DFT (PBEsol) gives hexagonal close-packed lithium metal (+1.5% uniaxial strain along [0001]) a ρλ figure of merit for basal-plane transport of 9.295 10⁻¹⁶ Ω m² and a ρλ along the c-axis of 10.35 10⁻¹⁶ Ω m².
DFT-LDA predicts that Au2SnIn (P3m1) (remark: doubtful) has a N(E) within ~0.2 eV of EF of 0.364 states/eV per atom.
GFN1-xTB (tight binding) predicts that TiSi₃C₄ (P4̄m2) (-2% biaxial strain in the (001) plane) has a hole effective mass mh* harmonically averaged over directions of 1.104 mₑ, a strain energy of 8.789 meV/atom and a mean biaxial stress (tension positive) of -6.307 GPa.
SevenNet-0 (machine-learned potential) predicts that NaAlSi (P4/nmm) (-2% biaxial strain in the (001) plane) has a volume per atom of 20.9 Å³ per atom. Measurements on unstrained NaAlSi (P4/nmm) find a volume of 21.03 Å³/atom (diffraction).
PET-OMAD-S (machine-learned potential) predicts that silver bismuth telluride (R3̄m) has a volume per atom of 28.2 Å³ per atom. Experimentally, AgBiTe2 (P-3m1) has a volume of 29.89 Å³/atom (diffraction).
r2SCAN+D3(BJ) gives rutile germania (P4₂/mnm) (at 3 GPa) an effective mass of electrons of 0.26 mₑ.
PET-OMat-S (machine-learned potential) predicts that SnCu2Sb (P-6m2) has a shear modulus (VRH average) of 25.57 GPa, a polycrystalline Young's modulus (Hill) of 68.84 GPa, a stiffness matrix element C11 of 101.7 GPa, a stiffness matrix element C12 of 63.83 GPa, a stiffness matrix element C13 of 56.42 GPa and a stiffness matrix element C33 of 113.8 GPa.
WC predicts that ordered Cd₀.₅Hg₀.₅S₀.₅Se₀.₅ (P3m1) has a lowest optical-branch frequency at the BZ center (negative for an imaginary mode) of 25.93 cm-1.